Calculated properties

## PdCuTe4 in P2/m, monoclinic
HSEsol results
computed VBM–CBM gap: 0.00 eV

## Ag2AlFeS4 in I-4
r²SCAN results
computed VBM–CBM gap: 0.38 eV

## ordered PdAl0.5Ga0.5 in P4/mmm, tetragonal, superlattice with a 1 + 1 repeat
HSE06 results
computed VBM–CBM gap: 0.00 eV

## SrCuO2 in Cmcm, orthorhombic
HSE06 results
computed VBM–CBM gap: 0.00 eV
expt.: optical gap 1.42 eV (roughly, for light polarised along the Cu–O chains, at 300 K, by optical absorption and photoreflectance, on a single crystal)

## ScCoB2 in Amm2
r²SCAN results
remark: doubtful: it relaxed to a cell whose proportions differ from the given one's by over 8%
computed VBM–CBM gap: 0.00 eV

## TaRu2In in Fm-3m
HSE12s results
remark: doubtful
computed VBM–CBM gap: 0.42 eV

## Sc2SbS in R-3m, rhombohedral
HSE12s results
computed VBM–CBM gap: 0.00 eV

## CdAt2 in I-42d
PBEsol results
computed VBM–CBM gap: 1.34 eV

## Te2Se, nanosheet
HSE06+D3 results
computed VBM–CBM gap: 1.14 eV

## AgHfZrPd in P4mm
MS-PBEl results
computed VBM–CBM gap: 0.00 eV

## ordered In0.5Ga0.5P in Cmmm, orthorhombic, superlattice with a 3 + 3 repeat
r²SCAN results
computed VBM–CBM gap: 1.47 eV
expt.: In0.5Ga0.5P (alloy, F-43m): band gap 1.9 eV (298 K, direct, random alloy (disordered Ga/In))

## NbVTe4 in P-3m1, trigonal, superlattice with a 1 + 1 repeat
HSE06+D3(BJ) results
computed VBM–CBM gap: 0.00 eV

## Ti2Fe2Ir2AlGa in P-4m2, tetragonal, superlattice with a 1 + 1 repeat
HSE06 results
computed VBM–CBM gap: 1.53 eV

## AuInGeSe4 in I-4, tetragonal
HSE06 results
computed VBM–CBM gap: 1.27 eV

## Ti2TaNbBi2 in P4mm, 1 + 1 superlattice
HSE06 results
computed VBM–CBM gap: 0.00 eV

## TaCo2Al in Fm-3m
HSE06 results
computed VBM–CBM gap: 0.00 eV